MnAl$_{3}$ in P$\bar{6}$m2, No. 187
functional: r2SCAN
shear modulus G: 64 GPa
Young modulus: 157 GPa

CaSc$_{2}$O in R$\bar{3}$m, No. 166
functional: r2SCAN
shear modulus G: 28 GPa
Young modulus: 72 GPa

Li$_{9}$Mn$_{7}$O$_{16}$ in P$\bar{1}$, No. 2
functional: r2SCAN+U
shear modulus G: 71 GPa
Young modulus: 175 GPa

Cr$_{2}$AlC MAX phase in P6$_{3}$/mmc, No. 194
functional: PBEsol
shear modulus G: 146 GPa
Young modulus: 353 GPa
expt.: shear modulus = 116 GPa (sample of density 5.1 g/cm3), Young's modulus = 288 GPa

LaN in I4mm, No. 107
functional: r2SCAN
shear modulus G: 50 GPa
Young modulus: 132 GPa

Na$_{3}$SnF$_{7}$ in Imma, No. 74
functional: r2SCAN+rVV10
shear modulus G: 12 GPa
Young modulus: 30 GPa

MoRu$_{3}$P$_{2}$ in Pmc2$_{1}$, No. 26
functional: r2SCAN
shear modulus G: 124 GPa
Young modulus: 323 GPa

Sr$_{2}$CuSn$_{6}$ in Amm2, No. 38
functional: r2SCAN
shear modulus G: 29 GPa
Young modulus: 71 GPa